Simulation summary

DFT (PBEsol) predicts that the (001) rutile titanium dioxide surface [#136] (7.4 Å film) has a calculated E<sub>g</sub> (direct) of 1.664 eV. When bulk TiO2 (rutile, P42/mnm) is measured, the smallest direct gap is 3.2 eV.
HSE03 predicts that the (11-20) In<sub>3</sub>PAsSb surface [#156] (6.5 Å film) has a calculated E<sub>g</sub> (direct) of 0.964 eV.
revPBE+D3(BJ) gives the (001) Ruddlesden-Popper barium orthoplumbate surface (6.7 Å film) a calculated E<sub>g</sub> (direct) of 1.562 eV.
HSE06 hybrid DFT gives the (111) diamond-cubic germanium surface (10.0 Å film, hydrogen-capped) a calculated E<sub>g</sub> (direct) of 1.019 eV.
PBE+D3 gives the (11-20) surface of Zn4S3Se [P3m1] (5.7 Å film) a calculated E<sub>g</sub> (direct) of 2.785 eV.
HSE06@PBE predicts that the (100) GeSiO<sub>4</sub> surface [#65] (15.3 Å film) has a calculated E<sub>g</sub> (direct) of 4.396 eV.
HSE06@PBE gives Sr4As2O [I4/mmm] a calculated E<sub>g</sub> (direct) of 1.995 eV.
PBE0@PBE predicts that the (11-20) face of BaHgO<sub>2</sub> (barium mercury oxide) [#166] (8.4 Å film) has a calculated E<sub>g</sub> (direct) of 4.622 eV.
HSE06@PBE predicts that the (110) face of Ga<sub>2</sub>AlSb<sub>3</sub> (gallium aluminum antimonide) [#20] (11.6 Å film) has a calculated E<sub>g</sub> (direct) of 0.861 eV.
HSE06@PBE gives the (101) surface of α-cristobalite SiO2 [P41212] (8.0 Å film) a calculated E<sub>g</sub> (direct) of 7.392 eV. In the lab, bulk SiO2 (P42/mnm) shows an optical gap of 8.75 eV (single crystal, 290 K, optical absorption threshold).
DFT (PBEsol) predicts that the (10-10) surface of wurtzite CdTe [P63mc] (7.9 Å film) has a calculated E<sub>g</sub> (direct) of 1.398 eV. Experimentally, CdTe (P63mc) has a band gap of 1.47 eV (film, UV-Vis absorption).
DFT-LDA predicts that the (11-20) Sn<sub>2</sub>CGe surface [#156] (7.9 Å film) has a calculated E<sub>g</sub> (direct) of 0.612 eV.
HSE06@PBE predicts that skippenite (Bi<sub>2</sub>Se<sub>2</sub>Te) has a calculated E<sub>g</sub> (direct) of 0.944 eV. Experimentally, Bi2Se2Te (alloy, R-3m) has a band gap of 0.25 eV (ARPES at 10-80 K).
SCAN gives the (110) B1 yttrium nitride surface (10.3 Å film) a calculated E<sub>g</sub> (direct) of 0.999 eV. When bulk YN (Fm-3m) is measured, the smallest direct gap is 1.45 eV (powder, optical absorption edge).
SCAN gives MgZnO<sub>2</sub> (magnesium zinc oxide) [#156] a calculated E<sub>g</sub> (direct) of 2.238 eV. In experiments on MgZnO2 (alloy, P63mc), the band gap is 4.5 eV (film).
DFT-LDA predicts that a (11-20) slab of GeTe (germanium telluride) (about 8 Å thick) has a calculated E<sub>g</sub> (direct) of 0.846 eV.
DFT (PBE) gives a free-standing 2D crystal of PbSe (lead selenide) [#63] (3 layers) a calculated E<sub>g</sub> (direct) of 0.951 eV. Experimentally, bulk PbSe (rocksalt, Fm-3m) has a smallest direct gap of 0.29 eV (300 K).
HSE06@PBE predicts that a free-standing 2D crystal of BiSbTe<sub>3</sub> [#160] (3 layers) has a calculated E<sub>g</sub> (direct) of 0.562 eV.
HSE06@PBE gives AlCl₃ [C2/m] a calculated E<sub>g</sub> (direct) of 6.719 eV.
revTPSS gives the (11-20) face of NaTaN<sub>2</sub> (sodium tantalum nitride) [#166] (9.3 Å film) a calculated E<sub>g</sub> (direct) of 1.620 eV.
HSE06@PBE gives rock salt strontium oxide a calculated E<sub>g</sub> (direct) of 5.057 eV. Experiment gives SrO (Fm-3m) a smallest direct gap of 5.79 eV (NaCl type, single crystal, 2 K, direct gap at X point).
non-SCC DFTB+LJ (tight binding) gives a free-standing 2D crystal of BN (boron nitride) [#42] (1 layer) a calculated E<sub>g</sub> (direct) of 3.939 eV. In the lab, BN (hexagonal (layered), P63/mmc) shows a smallest direct gap of 6.42 eV (film, 300 K, photocurrent excitation spectroscopy).
revTPSS gives the (100) Al<sub>2</sub>AsSb surface [#115] (10.6 Å film) a calculated E<sub>g</sub> (direct) of 1.011 eV.
HSE06@PBE predicts that a free-standing 2D crystal of BiSbS<sub>3</sub> [#12] (1 layer) has a calculated E<sub>g</sub> (direct) of 2.068 eV.
HSE06 hybrid DFT gives the (11-20) surface of MgAl2N2 [R-3m] (7.6 Å film) a calculated E<sub>g</sub> (direct) of 1.514 eV.
rev-vdW-DF2 gives a free-standing 2D crystal of PbSnO<sub>2</sub>Cl<sub>2</sub> [#7] (2 layers) a calculated E<sub>g</sub> (direct) of 2.470 eV.
PBE0@PBE predicts that the (010) surface of GaAlAs2 [Pmc21] (6.9 Å film) has a calculated E<sub>g</sub> (direct) of 2.763 eV.
r²SCAN+rVV10 predicts that a free-standing 2D crystal of ThTe<sub>3</sub> (thorium tritelluride) [#11] (2 layers) has a calculated E<sub>g</sub> (direct) of 0.930 eV.
HSE06@PBE gives the (110) zinc blende aluminum antimonide surface (19.8 Å film) a calculated E<sub>g</sub> (direct) of 1.873 eV. In experiments on bulk AlSb (F-43m), the smallest direct gap is 2.3 eV.
HSE06@PBE predicts that w-aluminum nitride has a calculated E<sub>g</sub> (direct) of 5.535 eV. Measurements on it find a band gap of 6.2 eV (wurtzite, 298 K).
HSEsol gives Janus SnSSe [#156] a calculated E<sub>g</sub> (direct) of 1.978 eV.
PBE+D3 gives a free-standing 2D crystal of BiSbSeTe<sub>2</sub> [#11] (1 layer) a calculated E<sub>g</sub> (direct) of 1.070 eV.